LiSnSb [F-43m, #216]
functional: r2SCAN meta-GGA
average volume per atom: 24 Å3/atom

lithium borohydride (LiBH4) [F-43m, #216]
functional: HSE06 hybrid DFT
calculated energy band gap: 7.8 eV

ThTaN3 [Pnma, #62]
functional: r²SCAN+rVV10
ρ_calc: 11.61 g/cc
decomposition energy (negative if stable): -196 meV/atom
cohesive energy: 7.60 eV atom⁻¹

potassium tetrafluoroborate (KBF4) [I-42m, #121]
functional: r²SCAN+rVV10
average volume per atom: 15 Å3/atom
experiment: KBF4 (Pnma): volume 11.61 Å³/atom (diffraction)

CoSc(BO3)2 [R-3, #148], start: r²SCAN
functional: GW (G₀W₀@r²SCAN)
calculated energy band gap: 3.4 eV

Mn2Ga2S5 [P-3m1]
functional: HSE06 hybrid DFT
calculated energy band gap: 1.5 eV
experiment: band gap 1.58 eV (powder, diffuse reflectance)

Rh3Te4 [C2/m, #12]
functional: r²SCAN+rVV10
average volume per atom: 22 Å3/atom

Na2AlSi [P4/nmm, #129], compare: mixture
functional: RPBE
volume calculated with the RPBE functional: 26.03 Å3/atom
RPBE formation energy: -0.049 eV atom⁻¹